First-principles data

DFT-PBEsol predicts that orthorhombic Al<sub>5</sub>Ti<sub>2</sub>W in Pmm2, #25 (remark: without LO-TO splitting) has a highest phonon wavenumber at q = 0 (without LO–TO splitting) of 366 1/cm.
DFT-r2SCAN predicts that orthorhombic Cu<sub>3</sub>Ni in Pmmm, #47 (remark: without LO-TO splitting) has a highest phonon wavenumber at q = 0 (without LO–TO splitting) of 275 1/cm.
PET-OMat-S+D3(BJ) (machine-learned potential) predicts that Al3BN2P2 in P-4m2 (+1.6% biaxial strain in the (001) plane) (remark: without LO-TO splitting) has a highest phonon wavenumber at q = 0 (without LO–TO splitting) of 705 1/cm.
DFT-r2SCAN gives orthorhombic sodium metaborate (NaBO<sub>2</sub>) in Cmc2<sub>1</sub>, #36 (+1.5% uniaxial deformation along [010]) (remark: without LO-TO splitting) a highest phonon wavenumber at q = 0 (without LO–TO splitting) of 1464 1/cm.
DFT-r2SCAN gives tetragonal Bi<sub>4</sub>HgPb<sub>2</sub>Zn in I-4, #82 (remark: without LO-TO splitting) a highest phonon wavenumber at q = 0 (without LO–TO splitting) of 157 1/cm.
SevenNet-l3i5 (machine-learned potential) predicts that Ag4Pd2GaAl in P-6m2 (remark: without LO-TO splitting) has a highest phonon wavenumber at q = 0 (without LO–TO splitting) of 311 1/cm.
DFT-PBEsol predicts that trigonal Al<sub>2</sub>BiInP<sub>2</sub> in P3m1, #156 (remark: without LO-TO splitting) has a highest phonon wavenumber at q = 0 (without LO–TO splitting) of 453 1/cm.
SevenNet-0 (machine-learned potential) predicts that monoclinic C<sub>3</sub>NScSn<sub>3</sub> in Pm, #6 (remark: without LO-TO splitting) has a highest phonon wavenumber at q = 0 (without LO–TO splitting) of 697 1/cm.
DFT-r2SCAN gives orthorhombic Ga<sub>2</sub>InSb<sub>3</sub> in Cmc2<sub>1</sub>, #36 (remark: without LO-TO splitting) a highest phonon wavenumber at q = 0 (without LO–TO splitting) of 217 1/cm.
As measured, SiS2 (bulk chain structure of edge-sharing tetrahedra, Ibam) has a highest zone-centre phonon of 630 cm⁻¹ (Raman). DFT (LDA) gives tetragonal SiS2 in I-42d (remark: without LO-TO splitting) a highest phonon wavenumber at q = 0 (without LO–TO splitting) of 545 1/cm.
r²SCAN+D3(BJ) gives monoclinic AsS<sub>2</sub> in C2/m, #12 (lattice fixed to that of SbS<sub>2</sub>) (remark: without LO-TO splitting) a highest phonon wavenumber at q = 0 (without LO–TO splitting) of 486 1/cm.
PET-MAD-S 1.6 (machine-learned potential) gives orthorhombic AlCdInO<sub>4</sub> in Imma, #74 (remark: without LO-TO splitting) a highest phonon wavenumber at q = 0 (without LO–TO splitting) of 672 1/cm.
DFT-r2SCAN gives tetragonal LaOSe<sub>2</sub>Te in P4/nmm, #129 (remark: without LO-TO splitting) a highest phonon wavenumber at q = 0 (without LO–TO splitting) of 445 1/cm.
DFT-PBEsol gives tetragonal Al<sub>2</sub>AsP in P-4m2, #115 (P = 8 GPa) (remark: without LO-TO splitting) a highest phonon wavenumber at q = 0 (without LO–TO splitting) of 466 1/cm.
DFT-HSE06 gives LiLu2RuO6 in P21/c (-1.6% uniaxial strain along [010]) (remark: without LO-TO splitting) a highest phonon wavenumber at q = 0 (without LO–TO splitting) of 720 1/cm.
SevenNet-0 (machine-learned potential) gives YRhInGa4 in P4/mmm (remark: without LO-TO splitting) a highest phonon wavenumber at q = 0 (without LO–TO splitting) of 203 1/cm.
DFT-PBEsol predicts that TaHfWMo in P4mm (remark: without LO-TO splitting) has a highest phonon wavenumber at q = 0 (without LO–TO splitting) of 208 1/cm.
DFT-PBEsol gives monoclinic AlAsGa<sub>2</sub>P<sub>2</sub> in Cm, #8 (remark: without LO-TO splitting) a highest phonon wavenumber at q = 0 (without LO–TO splitting) of 431 1/cm.
HSE03+SOC predicts that Ti2MoRu in P4/mmm (remark: without LO-TO splitting) has a highest phonon wavenumber at q = 0 (without LO–TO splitting) of 339 1/cm.
DFT-PBEsol predicts that rhombohedral CdPb<sub>3</sub>S<sub>2</sub>Se<sub>2</sub> in R3m, #160 (remark: without LO-TO splitting) has a highest phonon wavenumber at q = 0 (without LO–TO splitting) of 228 1/cm.
DFT-PBEsol gives trigonal Cd<sub>5</sub>HgTe<sub>8</sub>Zn<sub>2</sub> in P3m1, #156 (remark: without LO-TO splitting) a highest phonon wavenumber at q = 0 (without LO–TO splitting) of 185 1/cm.
DFT-PBEsol predicts that tetragonal BBiSi<sub>2</sub> in I-42d, #122 (remark: without LO-TO splitting) has a highest phonon wavenumber at q = 0 (without LO–TO splitting) of 694 1/cm.
DFT-HSE06 gives tetragonal AlCu<sub>3</sub>Ga<sub>2</sub> in P4/mmm, #123 (remark: without LO-TO splitting) a highest phonon wavenumber at q = 0 (without LO–TO splitting) of 311 1/cm.
r²SCAN+D3(BJ) predicts that ZrTiS6 in Pm (+1.8% shear strain between [010] and [001]) (remark: without LO-TO splitting) has a highest phonon wavenumber at q = 0 (without LO–TO splitting) of 576 1/cm.
Experiment gives unstrained CsBrF6 (R-3) a highest zone-centre phonon of 562 cm⁻¹ (powder, Raman). SG4 predicts that rhombohedral cesium hexafluorobromate(V) (CsBrF<sub>6</sub>) in R-3m, #166 (+2.25% equibiaxial strain in (11-20), other strain components zero) (remark: without LO-TO splitting) has a highest phonon wavenumber at q = 0 (without LO–TO splitting) of 549 1/cm.
MEAM (force field) gives monoclinic C<sub>2</sub>Si<sub>3</sub> in Cm, #8 (remark: doubtful: it relaxed to a cell whose proportions differ from the given one's by over 8%; without LO-TO splitting) a highest phonon wavenumber at q = 0 (without LO–TO splitting) of 1204 1/cm.
PET-OMat-S (machine-learned potential) gives AuMgCuZn in F-43m (remark: without LO-TO splitting) a highest phonon wavenumber at q = 0 (without LO–TO splitting) of 248 1/cm.
DFT-r2SCAN predicts that tetragonal Ba<sub>4</sub>PbSe<sub>4</sub>Te in I4/m, #87 (lattice fixed to that of Sr<sub>4</sub>PbTeSe<sub>4</sub>) (remark: without LO-TO splitting) has a highest phonon wavenumber at q = 0 (without LO–TO splitting) of 164 1/cm.
MACE-MPA-0 (machine-learned potential) predicts that cubic HNTi in F-43m, #216 (remark: without LO-TO splitting) has a highest phonon wavenumber at q = 0 (without LO–TO splitting) of 1103 1/cm.
DFT-PBEsol gives cubic BaIn<sub>2</sub>O<sub>4</sub> in Fd-3m, #227 (P = 1.5 GPa) (remark: without LO-TO splitting) a highest phonon wavenumber at q = 0 (without LO–TO splitting) of 588 1/cm.
DFT-r2SCAN gives RbBrF2 in P63/mmc (+1% biaxial strain in the (0001) plane) (remark: without LO-TO splitting) a highest phonon wavenumber at q = 0 (without LO–TO splitting) of 503 1/cm.
DFT-PBEsol gives hexagonal dimanganese nitride (Mn<sub>2</sub>N) in P6<sub>3</sub>/mmc, #194 (under biaxial strain of +2.4% in the (0001) plane) (remark: without LO-TO splitting) a highest phonon wavenumber at q = 0 (without LO–TO splitting) of 561 1/cm.